Simulation summary

When a sheet of MoS2 (+1% biaxial strain in its plane) is calculated with LAK (remark: doubtful: the differences between the cells may be largely numerical noise or rounding; without LO-TO splitting), the top optical phonon is 459 cm-1.

We ran PET-OMat-S (machine-learned potential) on LaNi2GaSi (I4mm) (remark: without LO-TO splitting) and found that its top optical phonon is 336 cm-1.

When a 2D sheet of ordered GaTe0.5Se0.5 is calculated with PBEsol+D3(BJ) (remark: without LO-TO splitting), the top optical phonon is 304 cm-1.

In the lab, unstrained BaTiO3 (P4mm) shows a highest zone-centre phonon of 519 cm⁻¹ (polycrystal, Raman). When tetragonal BaTiO3 (P4mm) (+1% uniaxial strain along [001]) is calculated with rigid-ion Morse (force field) (remark: doubtful; without LO-TO splitting), the top optical phonon is 643 cm-1.

When GaZnPS (R3m) (-1.5% biaxial strain in the (0001) plane) is calculated with DFT (PBEsol) (remark: without LO-TO splitting), the top optical phonon is 383 cm-1.

We ran r2SCAN meta-GGA on Pb3Y (Pm-3m) (remark: without LO-TO splitting) and found that its top optical phonon is 119 cm-1.

In experiments on La2O3 (P-3m1), the highest zone-centre phonon is 408 cm⁻¹ (single crystal, Raman spectroscopy). When hexagonal La2O3 (P-3m1) is calculated with DFT (PBEsol) (remark: without LO-TO splitting), the top optical phonon is 439 cm-1.

Experimentally, CsCl (Pm-3m) has a highest zone-centre phonon of 101 cm⁻¹ (film, far-infrared transmission). When β-CsCl is calculated with WC (remark: without LO-TO splitting), the top optical phonon is 95 cm-1.

We ran PET-OMAD-S (machine-learned potential) on W2MoSi6 (C222) (+2.4% biaxial strain in the (100) plane) (remark: without LO-TO splitting) and found that its top optical phonon is 386 cm-1.

We ran DFT (PBEsol) on B1 LaS (remark: without LO-TO splitting) and found that its top optical phonon is 268 cm-1.

Experimentally, unstrained HfS2 (P-3m1) has a highest zone-centre phonon of 338 cm⁻¹ (Raman at room temperature). When 1T-HfS2 (P-3m1) (-3.6% biaxial strain in the (0001) plane) is calculated with PBE+D3(BJ) (remark: without LO-TO splitting), the top optical phonon is 352 cm-1.

When AlTiN2 (P4/mmm) is calculated with DFT (PBEsol) (remark: without LO-TO splitting), the top optical phonon is 602 cm-1.

When ordered Ge0.5Sn0.5O2 (P63mc) is calculated with r2SCAN meta-GGA (remark: without LO-TO splitting), the top optical phonon is 1050 cm-1.

We ran r²SCAN+D3(BJ) on ZrHf2S6 (P-3m1) (+1.5% uniaxial strain along [1-100]) (remark: without LO-TO splitting) and found that its top optical phonon is 351 cm-1.

When Zn2HgCdS4 (P3m1) is calculated with MACE-MPA-0 (machine-learned potential) (remark: without LO-TO splitting), the top optical phonon is 311 cm-1.

We ran DFT-LDA on ordered Sc0.75Al0.25N (Cmmm) (+2% uniaxial strain along [001], other dimensions held) (remark: without LO-TO splitting) and found that its top optical phonon is 692 cm-1.

We ran DFT (PBEsol) on AlGaPSb (R3m) (+3% biaxial strain in the (10-10) plane) (remark: without LO-TO splitting) and found that its top optical phonon is 369 cm-1.

When InN (F-43m) is measured, the highest zone-centre phonon is 457 cm⁻¹ (film, Raman scattering). We ran r2SCAN meta-GGA on rock-salt InN (on the lattice of ZrN) (remark: without LO-TO splitting) and found that its top optical phonon is 334 cm-1.

As measured, CuBr (F-43m) has a highest zone-centre phonon of 138 cm⁻¹ (single crystal, 80 K, Raman). When γ-CuBr (F-43m) is calculated with DFT (PBEsol) (remark: without LO-TO splitting), the top optical phonon is 144 cm-1.

When Mo2VSc (P2/m) (+1.5% biaxial strain in the (010) plane) is calculated with DFT (PBEsol) (remark: without LO-TO splitting), the top optical phonon is 292 cm-1.

When In4P3As (I-42m) is calculated with GFN1-xTB (tight binding) (remark: without LO-TO splitting), the top optical phonon is 342 cm-1.

When NiPtFe2 (Cmmm) is calculated with MACE-MPA-0 (machine-learned potential) (remark: without LO-TO splitting), the top optical phonon is 255 cm-1.

When NbBiSe4 (Cm) is calculated with PET-OMat-S (machine-learned potential) (remark: without LO-TO splitting), the top optical phonon is 248 cm-1.

When Pb2CuZnO4 (P4/mmm) is calculated with MACE-MPA-0 (machine-learned potential) (remark: without LO-TO splitting), the top optical phonon is 714 cm-1.

Measurements on Ge0.3Si0.7 (alloy, Fd-3m) find a highest zone-centre phonon of 499 cm⁻¹ (film, Raman). We ran Tersoff (force field) on ordered Ge0.3Si0.7 (Cm) (remark: without LO-TO splitting) and found that its top optical phonon is 524 cm-1.

When zinc-blende MnN (F-43m) (-2% biaxial strain in the (110) plane) is calculated with r2SCAN meta-GGA (remark: without LO-TO splitting), the top optical phonon is 602 cm-1.

When rock-salt ZrN is calculated with DFT (PBEsol) (remark: without LO-TO splitting), the top optical phonon is 501 cm-1.

We ran DFT (PBEsol) on W2TiTa (Pmmm) (remark: without LO-TO splitting) and found that its top optical phonon is 285 cm-1.

We ran SevenNet-l3i5+D3(BJ) (machine-learned potential) on LiNa2SbI6 (P4/m) (remark: without LO-TO splitting) and found that its top optical phonon is 204 cm-1.

We ran DFT-LDA on 1T-HfSe2 (remark: without LO-TO splitting) and found that its top optical phonon is 219 cm-1.

We ran DFT-LDA on Ge2Ga2O5 (P-3m1) (remark: without LO-TO splitting) and found that its top optical phonon is 525 cm-1.

When AlYO3 (R-3c) (+3% biaxial strain in the (0001) plane) is calculated with DFT (PBE) (remark: without LO-TO splitting), the top optical phonon is 683 cm-1.